First-principles data

| crystal | space group | system | method | remark | calculated band gap [eV] | measured |
|---|---|---|---|---|---|---|
| Pd₃Cu₅ | Cmmm | - | HSE06 | - | 0.00 | - |
| ZrCo2P2 | P-3m1 | at 3 GPa | HSE06 | - | 0.00 | - |
| MgSn₄Se₅ | C2/m | in the unit cell of MgPb₄Se₅ | HSE06 | - | 0.50 | - |
| copper(II) telluride | R3m | - | optB88-vdW | - | 0.00 | - |
| cesium tin tribromide | R3̄c | - | B3LYP | - | 2.11 | - |
| Pd₂Cu₂InSn | I4mm | - | LDA | - | 0.00 | - |
| FrBaF3 | R3c | - | LAK | - | 5.73 | - |
| Ac2NOCl | P3m1 | - | SG4 | - | 1.63 | - |
| scandium niobate | I4₁/a | - | PBEsol | - | 3.36 | ScNbO4 (monoclinic wolframite-type, P2/c): band gap 4.8 eV (powder, UV-vis diffuse reflectance) |
| SrPd₂Zn | R3̄m | - | HSE06 | - | 0.00 | - |
| YZnGa | P6₃mc | - | MS2 | - | 0.00 | - |
| calcium metatantalate | C2/m | - | B3PW91 | - | 6.05 | CaTa2O6 (phase not stated): band gap 4.0 eV |
| Ga₂AlP₂As | I4̄m2 | under 2 GPa | r2SCAN | - | 1.72 | - |
| WMoPt2 | Pmmm | - | HSEsol | - | 0.00 | - |
| Zr₂PtPdGe₂ | P6̄m2 | - | HISS+SOC | - | 0.00 | - |
| VWC | P31m | - | PBEsol | - | 0.00 | - |
| LaGaTe2 | Pmc21 | - | HISS | - | 1.37 | - |
| HfZrN₂O | I4mm | +1% uniaxial strain parallel to [110] | HSE06 | - | 2.53 | - |
| GaAlInBP₄ | Pm | - | HSE06 | - | 1.21 | - |
| PtSeTe | C2/m | - | HSE06 | - | 0.00 | - |
| CuPtF6 | R-3 | +2% uniaxial strain along [0001] | LDA+SOC | - | 0.00 | - |
| VCo₃S₄ | P4̄3m | - | HSE12s | - | 0.00 | - |
| Mg₂NbO₃ | C2/m | in the unit cell of Mg₂VO₃ | HSE12 | doubtful: a missing or small moment may come from starting with too little spin, or none | 0.00 | - |
| ScTi₅Ru₂Al₄ | I4mm | - | PBEsol | - | 0.00 | - |